Simulation summary

Calculations on monoclinic BaCo4N2 in C2/m with DFT-r2SCAN yield a volume per atom of 13.8 Å^3/atom.
Calculations on triclinic Al3H4NiO8 in P-1 with r²SCAN+U yield a volume per atom of 7.5 Å^3/atom.
Calculations on AlP3O6F6 in R-3 (no spin) with r²SCAN+rVV10 yield a volume per atom of 13.4 Å^3/atom.
With r²SCAN+rVV10, we obtain for monoclinic AgAs3Ni3 in C2/m a volume per atom of 14.6 Å^3/atom.
With DFT-r2SCAN, we obtain for tetragonal Cr7Ge in P4/nmm a volume per atom of 13.1 Å^3/atom.
Calculations on tetragonal CrNNb in P4/nmm with DFT-PBEsol yield a volume per atom of 10.9 Å^3/atom. In experiments on it, the volume is 11.36 Å³/atom (diffraction).
Calculations on tetragonal AuCdCuO in P4/nmm with DFT-r2SCAN yield a volume per atom of 14.0 Å^3/atom.
With r²SCAN+U, we obtain for YMnBO5 in P-1 a volume per atom of 9.7 Å^3/atom.
Calculations on monoclinic AlS3Sr2 in P2 with DFT-r2SCAN yield a volume per atom of 26.5 Å^3/atom.
With DFT-r2SCAN, we obtain for tetragonal Li7O2 in I4/mmm a volume per atom of 14.7 Å^3/atom.
Calculations on orthorhombic Ba2NiO5Pd in Cmmm with r²SCAN+U yield a volume per atom of 14.3 Å^3/atom.
With r²SCAN+rVV10, we obtain for cubic In4NaSb3Sn in P-43m a volume per atom of 32.6 Å^3/atom.
With DFT-r2SCAN, we obtain for KCo2S2 in I4/mmm a volume per atom of 18.4 Å^3/atom.
Calculations on rhombohedral Al3Cu2Ni8Ta2Zn5 in R3m with DFT-PBEsol yield a volume per atom of 12.3 Å^3/atom.
Calculations on monoclinic Be2O5Zn3 in P21 with DFT-r2SCAN yield a volume per atom of 9.5 Å^3/atom.
Calculations on tetragonal Fe8NbZr3 in P-4m2 with r²SCAN+rVV10 yield a volume per atom of 14.5 Å^3/atom.
Calculations on rhombohedral BY7 in R-3m with DFT-r2SCAN yield a volume per atom of 30.8 Å^3/atom.
Calculations on CaRuSiSe5 in Pmmn with DFT-r2SCAN yield a volume per atom of 25.8 Å^3/atom.
Calculations on triclinic Ba3P3Ru in P-1 with DFT-r2SCAN yield a volume per atom of 30.5 Å^3/atom.
With DFT-r2SCAN, we obtain for Co6BeSi12 in Cm a volume per atom of 12.2 Å^3/atom.
With DFT-r2SCAN, we obtain for monoclinic In4C3PH11F12 in Cm a volume per atom of 11.6 Å^3/atom.
With DFT-r2SCAN, we obtain for trigonal Ga2RhV in P-3m1 a volume per atom of 15.0 Å^3/atom.
With DFT-r2SCAN, we obtain for monoclinic Mo2O5Zr in C2 a volume per atom of 12.1 Å^3/atom.
With DFT-r2SCAN, we obtain for Ca4ZrO6 in R-3c (no spin) a volume per atom of 13.7 Å^3/atom.
With DFT-r2SCAN, we obtain for orthorhombic MoPt2Ti in Pmma a volume per atom of 15.2 Å^3/atom.
Calculations on triclinic B2MnO8Si2 in P-1 with r²SCAN+U yield a volume per atom of 9.9 Å^3/atom.
Calculations on monoclinic F7LaRu in P21/c with r²SCAN+rVV10 yield a volume per atom of 13.8 Å^3/atom.
With r²SCAN+rVV10, we obtain for monoclinic Al2GeSe6Zn in P2 a volume per atom of 24.5 Å^3/atom.
Calculations on monoclinic F6FeLa in P21/m with r²SCAN+U yield a volume per atom of 13.6 Å^3/atom.
With DFT-r2SCAN, we obtain for orthorhombic FeO3V in Pna21 a volume per atom of 10.5 Å^3/atom.
Calculations on monoclinic CrFeHKO9V2 in P21/m with DFT-r2SCAN yield a volume per atom of 12.7 Å^3/atom.
With r²SCAN+rVV10, we obtain for Y2Rh3AuHg2 in P-4m2 a volume per atom of 18.4 Å^3/atom.